Simulation summary

zinc blende Si0.5Ge0.5 | GFN1-xTB (tight binding) | mean atomic volume: 23.1 Å3/atom
NbAs in Fm-3m | r²SCAN+rVV10 | mean atomic volume: 18.1 Å3/atom; vs experimental value: NbAs (I41md): volume = 17.39 Å³/atom (diffraction)
In2Ga2SbAs3 in Pm | PET-OMat-S (machine-learned potential) | Debye temperature from elastic constants: 248.7 K
Cd6S3SeTe2 in P3m1, -0.75% uniaxial strain along [11-20] | Stillinger-Weber (force field) | mean atomic volume: 28.0 Å3/atom
CaMg2As2 in P-3m1, -0.8% biaxial strain in the (0001) plane | DFT (PBE) | mean atomic volume: 23.5 Å3/atom; vs experimental value: unstrained CaMg2As2 (P-3m1): volume = 23.26 Å³/atom (diffraction)
ZnSiN2 in P-6m2 | DFT (r2SCAN) | density of states within about 0.2 eV of the Fermi energy: 0.256 states/eV per atom | average electron speed at the Fermi level: 5.111 10⁵ m/s
Ba2LaSbO6 in R-3, +1% biaxial strain in the (0001) plane | DFT (r2SCAN) (remark: without LO-TO splitting) | maximum zone-center phonon frequency (no LO-TO splitting): 708 1/cm
ScBN2 in Pmma | rVV10 | theoretical density: 3.350 g/cm^3 | average nearest-neighbor distance: 1.616 Å | a: 4.993 Å | b-axis lattice constant: 2.858 Å | c lattice constant: 5.819 Å | average distance from the Sc site to its 3 nearest neighbors: 2.052 Å
tetragonal PbTiO3 in P4mm, -0.5% biaxial strain in the (110) plane | DFT (PBEsol) | static εr: 81.1; vs experimental value: unstrained PbTiO3 (perovskite, P4mm): static permittivity = 200 (approximate value)
Ba2CaTi3O9 in Amm2, -1.5% biaxial strain in the (001) plane | rigid-ion Morse (force field) (remark: doubtful) | strain energy Es: 6.206 meV per atom | mean biaxial stress (tension positive): -5.489 GPa
rock salt NaBr, +1% uniaxial strain along [001] | PBEsol+D3(BJ) | mean atomic volume: 24.7 Å3/atom; vs experimental value: unstrained NaBr (Fm-3m): volume = 26.65 Å³/atom (305 K, diffraction)
B2 IrAl in Pm-3m | MACE-MPA-0 (machine-learned potential) | mean atomic volume: 13.6 Å3/atom
BaMg2Pb in P4/mmm | DFT (PBEsol) | density of states within about 0.2 eV of the Fermi energy: 0.649 states/eV per atom | average electron speed at the Fermi level: 5.136 10⁵ m/s
ordered Ga0.2Al0.8As in R3m, +0.5% biaxial strain in the (11-20) plane | DFT (PBEsol) | calculated smallest direct gap: 1.156 eV
CoCuAl5 in Cm, +1.2% uniaxial strain along [010] | LAK | density of states within about 0.2 eV of the Fermi energy: 0.312 states/eV per atom
Cu2InAlO4 in P2/m | SevenNet-l3i5+D3(BJ) (machine-learned potential) (remark: without LO-TO splitting) | maximum zone-center phonon frequency (no LO-TO splitting): 719 1/cm
ZrMoN2 in P-3m1 | DFT (PBE) (remark: doubtful) | density of states within about 0.2 eV of the Fermi energy: 0.335 states/eV per atom
Sc7Hf4Co4 in Fm-3m | DFT (PBE) | highest spin moment of any atom: 1.090 μB
Lu2CoGa8 in P4/mmm | DFT (PBE) | enthalpy of formation: -0.45 eV/atom
Ga5AlN6 in Cm, +4.5% biaxial strain in the (100) plane, other dimensions held | DFT (PBE) | electron band mass: 0.14 m_0
AuNiSnBi in P3m1 | DFT (PBEsol) | theoretical density: 11.75 g/cm^3 | average nearest-neighbor distance: 2.649 Å | a: 4.214 Å | c lattice constant: 5.362 Å | average distance from the Ni site to its 8 nearest neighbors: 2.685 Å
β-Si3N4, +1.6% biaxial strain in the (11-20) plane, other dimensions held | PET-OMAD-S (machine-learned potential) | strain energy Es: 9.167 meV per atom | mean biaxial stress (tension positive): 8.453 GPa
ScCu2InO4 in P-3m1, -2% biaxial strain in the (0001) plane | DFT (PBE) (remark: doubtful) | harmonic average of the effective mass of holes over crystal directions: 1.348 m_0
cubic perovskite BaZrO3, +0.75% uniaxial strain along [001] | PET-OMat-S (machine-learned potential) | mean atomic volume: 15.3 Å3/atom; vs experimental value: unstrained BaZrO3 (Pm-3m): volume = 14.73 Å³/atom (diffraction)